Computed values

DFT-HSE06 run on ordered Zr0.5Ti0.5O2 (P-4m2), pressure: 2 GPa finished: calculated energy gap = 3.98 eV [measured: Zr0.5Ti0.5O2 (alloy, Pbcn) at ambient pressure: band gap 3.65 eV (diffuse reflectance at room temperature)]
DFT-r2SCAN run on NbMo5N6 (C2/m), +3% uniaxial strain along [001], other dimensions held finished: calculated energy gap = 0.00 eV
HSE06@PBE run on Y2MgTe4 (P-6m2), (0001) biaxial strain, ε = +2% finished: calculated energy gap = 1.96 eV
DFT-HSE06 run on ZrHf2GeO8 (Pm) finished: calculated energy gap = 4.53 eV
DFT-PBEsol run on PtCo2FeB4 (Pm), cell parameters taken from FeCo2NiB4 finished: calculated energy gap = 0.00 eV
HSE06@PBE run on AlGa2P2As (P3m1), uniaxially strained by +1% along [1-100] finished: calculated energy gap = 2.11 eV
DFT-HSE06 run on ReMoS2Se2 (P3m1) (remark: doubtful) finished: calculated energy gap = 0.00 eV
DFT-r2SCAN run on ordered In0.5Al0.5N (R-3m) finished: calculated energy gap = 2.49 eV [measured: In0.5Al0.5N (alloy, wurtzite, P63mc): optical gap 2.56 eV (film, sputtered on sapphire, degenerate n-type 10^20-10^21 cm-3, Burstein-Moss shifted)]